Formula	Symmetry	System	Theory	Remark	Atomic volume [Å3/atom]	measured
K$_{2}$PdC$_{2}$	P$\bar{3}$m1	-1.2% uniaxial strain along [0001]	vdW-DF-cx	-	23.7	-
Fe$_{3}$N	P6$_{3}$22	-	SevenNet-l3i5 (machine-learned potential)	-	10.1	volume 10.58 Å³/atom (diffraction)
spinel CuRh$_{2}$Se$_{4}$	-	-0.8% biaxial strain in the (001) plane	r2SCAN	-	19.4	-
Pd$_{4}$GeSi$_{3}$	Pm	+1.2% biaxial strain in the (001) plane	PBEsol	-	15.1	-
HfZrO$_{4}$	I4$_{1}$/a	-	PBE	-	11.3	-
HfTi$_{2}$VO$_{8}$	Pmmm	-3% uniaxial strain along [001]	PBEsol	-	10.5	-
wurtzite InAs	-	at 3 GPa	GFN1-xTB (tight binding)	-	26.7	InAs (F-43m) at ambient pressure: volume 27.79 Å³/atom (diffraction)
ScBiO$_{2}$S	I4mm	-	MACE-MPA-0+D3(BJ) (machine-learned potential)	-	15.3	-
AlBNAs	P$\bar{6}$m2	at 3 GPa	LDA	-	13.7	-
Hf$_{3}$ZrO$_{8}$	P$\bar{4}$2m	-	r2SCAN	-	11.0	-
Ti9Nb	P-6m2	+3% uniaxial strain along [0001]	GFN1-xTB (tight binding)	-	17.4	-
Ru2NiCu	R3m	-	PET-OMat-S (machine-learned potential)	-	12.8	-
simple cubic Sb	-	-	PBEsol	-	28.8	volume 31.55 Å³/atom (diffraction)
SrMnAsBi	I4/mmm	-	PBE	-	26.7	-
SnGeSi$_{6}$	Amm2	-1.6% uniaxial strain along [010]	GFN1-xTB (tight binding)	-	23.2	-
HgSnS$_{2}$	P4mm	-	rev-vdW-DF2	doubtful	24.7	-
Ta2O5	Pmmn	+1% biaxial strain in the (001) plane	PET-OMAD-S (machine-learned potential)	-	14.0	unstrained Ta2O5 (Pmmm): volume 12.73 Å³/atom (diffraction)
Pb$_{2}$ZrTiO$_{6}$	P4/mmm	started as Cmmm	r2SCAN	-	13.3	-
ZrTiCu$_{2}$	Amm2	+1.6% biaxial strain in the (100) plane	PBEsol	-	15.8	-
Ni$_{3}$In$_{2}$S$_{2}$ shandite	-	+3% uniaxial strain along [0001]	PET-MAD-S 1.6 (machine-learned potential)	-	16.4	-
rocksalt SrO	Fm$\bar{3}$m	at 4 GPa	PBEsol	-	16.3	SrO (Fm-3m) at ambient pressure: volume 17.18 Å³/atom (diffraction)
Sn$_{2}$OS	P$\bar{4}$m2	-	rev-vdW-DF2	-	22.1	-
MoRu	P$\bar{3}$m1	-	PBE	-	14.9	-
Li$_{2}$InHg	Fm$\bar{3}$m	at 2 GPa	LDA	-	16.3	-